{"formula": "Ti4SiGe3Te4", "sg": "I-42m", "xc": "LDA", "calculated energy gap [eV]": 0.00}
{"formula": "MoV intermetallic", "sg": "Pm-3m", "xc": "LDA", "calculated energy gap [eV]": 0.00}
{"formula": "strontium lithium telluride (SrLi2Te2)", "sg": "I4/mmm", "xc": "HSE06", "calculated energy gap [eV]": 2.43}
{"formula": "rhombohedral boron nitride", "case": "external pressure of 4.5 GPa", "xc": "sX-LDA", "calculated energy gap [eV]": 4.81, "lab value": "BN (3-layer polytype, R3m) at ambient pressure: optical gap 5.95 eV (8 K, micro-photoluminescence)"}
{"formula": "mercury magnesium zinc sulfide (Hg2MgZn3S6)", "sg": "Cm", "xc": "HSE06", "calculated energy gap [eV]": 1.87}
{"formula": "InSbGeTe4", "sg": "R3m", "case": "+2% biaxial strain in the (0001) plane", "xc": "HSEsol+SOC", "calculated energy gap [eV]": 0.37}
{"formula": "TiPtSi", "sg": "F-43m", "case": "+0.5% biaxial strain in the (001) plane", "xc": "GW (G₀W₀@r2SCAN)", "calculated energy gap [eV]": 1.33}
{"formula": "scandium tin telluride (ScSnTe)", "sg": "P4/nmm", "case": "external pressure of 2 GPa", "xc": "HSE06", "calculated energy gap [eV]": 0.00}
{"formula": "potassium gold sulfide (KAuS)", "sg": "Pnma", "xc": "GW (G₀W₀@HSE06)", "calculated energy gap [eV]": 3.65}
{"formula": "ordered MgGe0.5Sn0.5", "sg": "I4/mmm", "xc": "SCAN+rVV10", "calculated energy gap [eV]": 0.00}
{"formula": "lutetium(III) sulfide (Lu2S3)", "sg": "R-3", "xc": "WC", "calculated energy gap [eV]": 1.95, "lab value": "Lu2S3 (corundum, R-3c): band gap 3.18 eV"}
{"formula": "Y3InO", "sg": "Pm-3m", "xc": "HSE12s", "calculated energy gap [eV]": 0.00}
{"formula": "ZrPdSi", "sg": "P-62m", "xc": "HSE06", "calculated energy gap [eV]": 0.00}
{"formula": "Ir3Zn", "sg": "P-6m2", "xc": "PBEsol", "calculated energy gap [eV]": 0.00}
{"formula": "Mg2Cd2Zn2Se3S3", "sg": "P1", "xc": "HISS", "calculated energy gap [eV]": 3.22}
{"formula": "ordered Zn0.25Hg0.75Se", "sg": "I-42m", "case": "lattice parameters set to CdHg3Se4 values", "xc": "HSE06", "calculated energy gap [eV]": 0.22}
{"formula": "Hf2Mo2SSe5Te2", "sg": "Pm", "xc": "HISS", "calculated energy gap [eV]": 0.00}
{"formula": "Li2Sc2Se3Te", "sg": "C2", "xc": "PBEsol", "calculated energy gap [eV]": 1.95}
{"formula": "Au4MnCu intermetallic", "sg": "P2/m", "xc": "HISS", "calculated energy gap [eV]": 0.00}
{"formula": "SrMgAsI", "sg": "R-3m", "xc": "HSE06+D3(BJ)", "calculated energy gap [eV]": 2.40}
{"formula": "Ni8Sn", "sg": "I4/mmm", "case": "+1.5% biaxial strain in the (001) plane", "xc": "HSE03", "remark": "doubtful: it relaxed to a cell whose proportions differ from the given one's by over 8%", "calculated energy gap [eV]": 0.00}
{"formula": "Y2SiMoO8", "sg": "I-4", "case": "+1.2% biaxial strain in the (001) plane", "xc": "HSE06", "calculated energy gap [eV]": 3.70}
{"formula": "Sr2CaCu intermetallic", "sg": "P4mm", "xc": "HSE06", "calculated energy gap [eV]": 0.00}
{"formula": "gallium orthoarsenate (GaAsO4)", "sg": "I4_1/amd", "xc": "r2SCAN+D4", "calculated energy gap [eV]": 2.50}
{"formula": "Ti2RuZn", "sg": "P4/mmm", "case": "+1% uniaxial strain along [001]", "xc": "HSE06", "calculated energy gap [eV]": 0.00}
{"formula": "Ag2CdGeSe4", "sg": "I-4", "xc": "PBEsol", "remark": "doubtful: the gap is so narrow that the bands may be crossed or inverted", "calculated energy gap [eV]": 0.02}
{"formula": "SbAlNP", "sg": "P222_1", "case": "lattice parameters set to GaAlNP values", "xc": "PBEsol", "calculated energy gap [eV]": 0.00}
{"formula": "Ti4Cr4C3N", "sg": "I4mm", "xc": "HISS", "calculated energy gap [eV]": 0.00}
{"formula": "Pt2RhAuZn2 intermetallic", "sg": "I4/mmm", "xc": "r2SCAN+SOC", "calculated energy gap [eV]": 0.00}
{"formula": "potassium copper phosphide (KCu4P3)", "sg": "R-3m", "xc": "HSE12s", "calculated energy gap [eV]": 0.00}
{"formula": "Al4PAs3", "sg": "R3m", "case": "at 2 GPa", "xc": "LC-ωPBE", "calculated energy gap [eV]": 6.89}
{"formula": "yttrium scandium aluminum sulfide (Y2ScAlS6)", "sg": "R3", "xc": "optB88-vdW", "calculated energy gap [eV]": 1.88}